First-principles data

At the HSE06+D3 level, Be2C (space group Fm-3m) shows a theoretical E_gap of 1.94 eV.
In experiments on LaSb (Fm-3m), the formation enthalpy is -261.1 kJ/mol (300 K, direct-reaction isoperibol calorimetry). According to DFT-PBEsol, rock-salt LaSb has a ΔHf of -1.25 eV per atom.
According to DFT-PBEsol, AgCs2F4 (space group Cmce) has a lattice parameter along the a axis of 14.212 Å, a b lattice parameter of 6.388 Å and a unit-cell parameter c of 6.388 Å.
At the r²SCAN+rVV10 level, H3InO3 (space group R-3) shows a binding energy per atom relative to free atoms of 4.01 eV per atom.
In the lab, Co2Ta (Fd-3m) shows a = 6.71 Å (diffraction). At the PBE+D3 level, cubic Laves phase Co2Ta shows a lattice parameter along the a axis of 6.664 Å.
According to DFT-HSE06, NiPS3 (space group C2/m) has a ΔHf of -0.55 eV per atom.
Experiment gives AlCu2Mn (Fm-3m) a volume of 13.17 Å³/atom (diffraction). According to DFT-r2SCAN, L21 AlCu2Mn has a cell volume per atom of 12.9 Å³/atom.
As measured, Ca2O7Si2Zn (P-421m) has a volume of 12.80 Å³/atom (diffraction). According to DFT-HSE06, melilite-type Ca2O7Si2Zn has a cell volume per atom of 12.8 Å³/atom.
As measured, GaPd2 (Pnma) has a volume of 14.43 Å³/atom (295 K, diffraction). According to rev-vdW-DF2, GaPd2 (space group Pnma) has a cell volume per atom of 14.8 Å³/atom.
In experiments on LiF (Fm-3m), the formation enthalpy is -616 kJ/mol (298 K). At the B3LYP level, LiF (space group Fm-3m) shows a ΔHf of -3.23 eV per atom.
In the lab, O8P2Sr3 (R-3m) shows a volume of 12.76 Å³/atom (300 K, diffraction). According to BEEF-vdW, α-O8P2Sr3 has a cell volume per atom of 13.4 Å³/atom.
According to LAK, Ba4O10Ru3 (space group Cmce) (remark: in its own antiferromagnetic order) has a net spin moment of 0.00 μB/atom.
At the r²SCAN with independent particles and HSE06's gap, at 589 nm level, hexagonal perovskite Ba5O15Ta4 (geometry: r2SCAN) shows a refractive index of 2.11 and a refractive index anisotropy (Δn) of 0.0851.
Experiment gives InTe (Fm-3m) a volume of 29.22 Å³/atom (diffraction). According to revTPSS, InTe (space group Fm-3m) has a cell volume per atom of 29.5 Å³/atom.
According to an optimally tuned hybrid with spin-orbit coupling, Th2Se5 (space group Pbcn) (on the r2SCAN structure) has a theoretical E_gap of 1.39 eV.
Experimentally, BaF4Mn (Cmc21) has a volume of 15.93 Å³/atom (245 K, diffraction). According to DFT (LDA), BaF4Mn (space group Cmc21) has a cell volume per atom of 14.7 Å³/atom.